crystal & space group & system & method & remark & result & expt. \\
\hline
tetragonal Eu₂ZnGe₂OS₆ & P-42₁m & - & rev-vdW-DF2 & - & ΔEf -1.3 eV/atom & - \\
chalcopyrite AgAlSe₂ & - & - & B3LYP & - & computed minimum direct band gap 2.49 eV & band gap 2.55 eV (chalcopyrite) \\
orthorhombic Ba₂SmInTe₅ & Cmc2₁ & - & vdW-DF2 & - & lattice constant a 4.719 Å; unit-cell parameter b 21.157 Å; c-axis length 14.752 Å & a = 4.535, b = 20.151, c = 14.086 Å (153 K, diffraction, on the paper's own axes) \\
sinoite (Si₂ON₂) & - & - & rev-vdW-DF2 & - & lattice constant a 8.929 Å; unit-cell parameter b 5.506 Å; c-axis length 4.873 Å & a = 8.871, b = 5.491, c = 4.85 Å (diffraction, on the paper's own axes) \\
jacobsite (MnFe₂O₄) & - & - & revPBE+D3 & D3 may have made this false & bulk modulus 153 GPa & bulk modulus 185 GPa (spinel) \\
spinel Er₂CdS₄ & - & - & MS2 & 4f levels left out & computed minimum direct band gap 1.44 eV & band gap 1.8 eV (spinel) \\
cubic Mn₅Si₃O₁₂ & Ia-3d & - & B3LYP & - & computed VBM–CBM gap 3.0 eV & - \\
1T-VSe₂ & - & - & rVV10 & - & computed VBM–CBM gap 0.0 eV & - \\
Tl4Ta2S11 & P-1 & - & HSE06 hybrid DFT & - & lattice constant a 8.229 Å; unit-cell parameter b 9.215 Å; c-axis length 13.336 Å; α 71.91 deg; crystallographic angle β 88.77 deg; interaxial angle gamma 84.14 deg & - \\
GaN & - & - & DFT (PBE) & - & lattice constant a 3.218 Å; c-axis length 5.243 Å & a = 3.18, c = 5.166 Å (hexagonal) \\
trigonal Pb₅Ge₃O₁₁ & P3 & - & B3LYP & - & elastic tensor component C33 58.4 GPa; elastic tensor component C44 17.1 GPa; elastic tensor component C66 19.4 GPa & C33 94.2 GPa (298 K, ultrasonic), C44 22.4 GPa (298 K, ultrasonic pulse superposition), C66 21.3 GPa (298 K, ultrasonic pulse superposition) \\
forsterite (Mg₂SiO₄) & Pnma & on the r2SCAN structure & DD-RSH-CAM & - & computed minimum direct band gap 9.11 eV & band gap 8.7 eV (forsterite, 300 K, normal-incidence specular reflectance) \\
c-BP & - & - & B3LYP & of the electrons alone, at long wavelengths & RI 2.85; refractive index anisotropy (Δn) 0.000 & refractive index 3.1 (zincblende, 300 K) \\
hexagonal Yb₂Ni₁₂P₇ & P-6 & - & r²SCAN+rVV10 & - & cohesive energy E_coh 5.00 eV/atom & - \\
rock-salt NbC & - & - & optB88-vdW & - & ΔEf -0.6 eV/atom & formation enthalpy -138 kJ/mol, or -0.715 eV/atom (298 K) \\
α-NiS & P63/mmc & - & HSE06 hybrid DFT & - & lattice constant a 3.485 Å; c-axis length 5.536 Å & a = 9.616 Å (hexagonal) \\